DFT results

formula & symmetry & system & lab value & method & result \\
\hline
O$_{12}$Sc$_{6}$W & R$\bar{3}$, #148 & - & volume = 11.66 Å³/atom (diffraction) & HISS & mean atomic volume 11.2 A^3/atom \\
NaSrAlH6 & F-43m & +1.5% shear strain between [001] and [110] & - & r2SCAN & strain energy 0.208 meV per atom; τ$_{shear}$ 0.397 GPa \\
digallium pentatelluride (Ga$_{2}$Te$_{5}$) & I4/m, #87 & +1.2% shear strain between [001] and [110] & - & r2SCAN & strain energy 0.232 meV per atom; τ$_{shear}$ 0.188 GPa \\
O$_{6}$RuScSr$_{2}$ & Fm$\bar{3}$m, #225 & on the lattice of Ba2ScRuO6 & - & HSEsol & calculated band gap 1.78 eV \\